Simulation summary

crystal	symmetry	system	functional	VBM depth below vacuum [eV]	experimental value
Ga2BAsSb2(100) surface	Imm2, no. 44	slab thickness = 7.9 Å	PBE+D3(BJ)	4.37	-
monoclinic GaInO3(100) surface	-	slab thickness = 12.9 Å	DFT-PBE	6.67	-
ZnCdMgTe3(10-10) surface	P63mc, no. 186	slab thickness = 7.7 Å	DFT-PBEsol	5.35	-
SnPtS4	C2/m	sheet, 3 layers	DFT (LDA)	6.17	-
MgZnSe2	-	(11-20) film, about 8 Å thick	DFT-PBEsol	6.05	-
InAs	-	(110) film, about 13 Å thick, with Sb for the outermost As	DFT-PBE	4.43	-
Mg2AsCl	R3m	(11-20) surface, 4.4 Å film	DFT-HSE06	5.80	-
GeTe	Ibam, no. 72	free-standing 2D crystal, thickness of 2 layers	rev-vdW-DF2	4.88	-
GeSe2(110) surface	I-42d, no. 122	slab thickness = 10.7 Å	DFT (LDA)	6.09	-
Cd2SeTe	P3m1	(11-20) surface, 6.8 Å film	MS2	5.76	-
SnTiHf4S12	P-1, no. 2	free-standing 2D crystal, thickness of 2 layers	DFT-HSE06	6.96	-
InAlO3(11-20) surface	R3c, no. 161	slab thickness = 7.7 Å	WC	6.55	-
AlGaAsSb(11-20) surface	P3m1, no. 156	slab thickness = 4.2 Å	DFT-PBE	5.39	-
BiSbO2Br2	-	free-standing 2D crystal	PBE0@PBE	7.70	-
BeZn2S2Se	P3m1	(11-20) surface, 5.6 Å film	HSE06@PBE	6.67	-
PbCO3	-	slab cut parallel to the (010) plane, roughly 8 Å in thickness, outermost O sites occupied by S	PW91	5.39	-
Al2GaIn2Sb5(100) surface	Imm2, no. 44	slab thickness = 4.5 Å	DFT-PBE	4.96	-
ordered SnS0.5Se0.5(11-20) surface	R-3m, no. 166	slab thickness = 4.1 Å	DFT-PBEsol	4.86	-
AlGaP2	P3m1	(11-20) surface, 5.8 Å film	DFT-PBE	5.72	-
SnO	Pmn21, no. 31	free-standing 2D crystal, thickness of 3 layers	PBE+D3(BJ)	4.96	SnO (P4/nmm): ionisation energy 4.65 eV (film, p-type, measured in air, photoelectron spectroscopy in air)
Ta2O5(010) surface	Cmmm, no. 65	slab thickness = 6.6 Å	vdW-DF2	5.69	-
alpha-PbO2-type GeO2(100) surface	-	slab thickness = 8.6 Å	DFT-PBEsol	8.41	-
ordered GaP0.4As0.6(100) surface	Imm2, no. 44	slab thickness = 3.9 Å	DFT-r2SCAN	5.61	-
ordered Ge0.25Si0.75(11-20) surface	P3m1, no. 156	slab thickness 5.8 Å, H-passivated	DFT-PBEsol	5.13	-
anti-CdCl2-type Cs2O(11-20) surface	-	slab thickness = 6.2 Å	DFT-r2SCAN	2.31	-
Sb2Se3	Pnma, no. 62	free-standing 2D crystal, 1-layer-thick film	PBE+D3(BJ)	5.17	Sb2Se3 (orthorhombic, Pbnm setting, Pnma): ionisation energy 5.13 eV ((100) face, XPS valence band edge and secondary electron cut-off)
hexagonal CdTe(11-20) surface	-	slab thickness = 11.7 Å	DFT-PBEsol	5.41	CdTe (F-43m): ionisation energy 5.7 eV
chalcopyrite CuInS2	I-42d	(110) surface, 9.9 Å film	PBE+D3	5.09	CuInS2 (I-42d): ionisation energy 5.05 eV
Li3PS4(100) surface	I-42m, no. 121	slab thickness = 5.5 Å	PBEsol0	6.80	-
MgCdSSe(11-20) surface	R3m, no. 160	slab thickness = 4.2 Å	DFT-PBEsol	6.24	-
ordered Ga0.5Al0.5N(010) surface	Pmc21, no. 26	slab thickness = 16.5 Å	HSE06@PBE	6.65	-
InNaTe2(101) surface	I4/mcm, no. 140	slab thickness = 8.1 Å	DFT-PBE	4.93	-